orthorhombic PdBa2O3 in Immm, orthorhombic; HSE06 hybrid DFT; calculated least direct gap: 2.13 eV
tetragonal scheelite VBiO4; r2SCAN with spin-orbit coupling; spin splitting at the valence edge in r2SCAN: 0.000 meV; Rashba coefficient of the valence edge in r2SCAN: 0.00 eV Å; spin splitting at the conduction edge in r2SCAN: 0.000 meV; Rashba coefficient of the conduction edge in r2SCAN: 0.00 eV Å; valley splitting of the valence edge in r2SCAN: 0.000 meV
GaInAs2/GaAs heterostructure with a cation-first interface and −0.4% strain in GaAs; our DFT code (r2SCAN) (remark: positive if it keeps its carrier in the second material); conduction band offset: -0.355 eV
TiTe3 in P21/m; rev-vdW-DF2; density: 6.64 g/cm³; energy above competing phases: 27 meV/atom; states at Fermi level: 0.40 per eV per atom
lithium-doped ZnO with a dopant concentration of 10^15 cm⁻³, annealed at 750 °C after growth at 1000 °C, an anion share of 1 and a hydrogen partial pressure of 10^−1 bar; VASP (PBEsol) (remark: hydrogen from H2 or its compound with the anion, whichever gives it the lower chemical potential); acceptor level: 0.234 eV
In2AsP at a strain of +0.6%; DFT (PBEsol); energy above the binaries: 5.9 meV per atom
trigonal MgBiLiCl6 in P312, trigonal; r2SCAN+rVV10; density: 3.50 g/cm³; energy above competing phases: 24 meV/atom; cohesive energy: 3.28 eV/atom
rhombohedral Be12Hf5Y2 in R-3m, rhombohedral; r2SCAN meta-GGA; density: 6.94 g/cm³; cohesive energy: 4.66 eV/atom
orthorhombic SnLa(111) slab in Cmcm, orthorhombic; DFT (PBE); surface energy: 0.70 J/m2
GaIn3As4 at a strain of −1.3%; VASP (HSE06, coarse mesh); radiative coefficient B: 0.694 10⁻¹⁰ cm³/s; log10 of the direct electron Auger coefficient Cn: -28.34 cm⁶/s; height of the lowest X or L valley: 0.569 eV
Ga-doped Ge (10^20.29 cm⁻³) grown at 700 °C; VASP (PBEsol with hybrid band edges); log10 of the holes per cm³: 20.29
45% SnO2-alloyed GeO2 (dopant: Al at 10^15.85/cm³, T_growth: 1000 °C, anion share: 0.8, hydrogen pressure during growth: 10^−4 bar); VASP (PBEsol with hybrid band edges) (remark: hydrogen from H2 or its compound with the anion, whichever gives it the lower chemical potential); acceptor level: 0.632 eV
ilmenite-type NbNaO3 in R-3, rhombohedral; r2SCAN meta-GGA; volume: 12.8 Å³/atom [observed: volume 12.83 Å³/atom (diffraction)]
Ba-doped Al6Ga30N36; HSE06 with charge correction, and PBE+U band edges corrected to HSE06; level above the valence edge: 1.412 eV
iridium (111) surface covered with palladium and topped with platinum; RPBE; d-band centre: -2.13 eV; lowest exchange energy with the second layer: 0.04 eV; height of OH above the scaling line: 0.26 eV
rhombohedral Sn4AuNi2 in R-3m, rhombohedral; r2SCAN meta-GGA; formation energy: -0.18 eV/atom
monoclinic Zn2P2S6 in C2/m, monoclinic; rev-vdW-DF2; magnetic moment: 0.00 μB/atom
scheelite-type TcKO4; r2SCAN meta-GGA; formation energy: -1.86 eV/atom [observed: formation enthalpy -1022 kJ/mol (assessed cycle from measured solution and combustion enthalpies)]
10^18.56 cm⁻³ Na-doped SnS from growth at 300 °C and anion share 1; our DFT code (r2SCAN); log10 of the holes per cm³: 19.46; supersaturation: -0.287 eV
orthorhombic AlCuS2 in Cmmm, orthorhombic; HSE06+D3; formation energy: -0.89 eV/atom
Si: silicon with 3 B added and 4 Si removed, in charge state −2, structure dbeac6; r2SCAN meta-GGA; energy from the start: -2.83 eV
TiN electrode on 2.75-nm-thick HfO2 and 0.4-nm-thick SiO2 with 2 Al and 1 Ta atoms in the capping plane plus 3 oxygen-plane and 4 contact-plane vacancies; DFT (PBEsol); work of separation: 9.12 J/m²
hexagonal SnIrHf in P-62m, hexagonal, compare: structure; DFT (PBEsol); volume in PBEsol: 18.64 Å³ per atom; formation energy in PBEsol: -0.704 eV per atom
orthorhombic Zn2RhNi2 in Cmmm, orthorhombic, compare: mixture; BEEF-vdW against the same mixture relaxed again; energy in BEEF-vdW above the mixture of its competing phases: 43 meV per atom
monoclinic ordered GeTe0.5Se0.5 in Pm, monoclinic; r2SCAN+D4; volume: 26.1 Å³/atom
rhombohedral HoOF; r2SCAN meta-GGA; volume: 12.8 Å³/atom
monoclinic Ni5B2(11-1) slab in C2/c, monoclinic; RPBE; adsorption energy of C by RPBE: 1.86 eV; adsorption energy of O by RPBE: -0.60 eV; adsorption energy of C less that of O by RPBE: 2.46 eV
ThNF in R-3m, (0001) surface; band alignment in G0W0 (on r2SCAN's bands); ionisation energy by G0W0: 4.92 eV; electron affinity by G0W0: 1.09 eV
Ge2SeS in P21/m; r2SCAN+rVV10; magnetic moment: 0.00 μB/atom
Pt(substrate)/Co3/Re1/Pd1 strained by −2%; Quantum ESPRESSO (ultrasoft); work function: 4.81 eV; cap's work of separation: 6.06 J/m²
orthorhombic Bi2YO2Cl5 in Cmcm, orthorhombic; HSE06+D3; calculated least direct gap: 3.52 eV; density: 5.42 g/cm³; energy above competing phases: 94 meV/atom
K2PtCl6-type ZrTl2Cl6; r2SCAN+rVV10; volume: 27.1 Å³/atom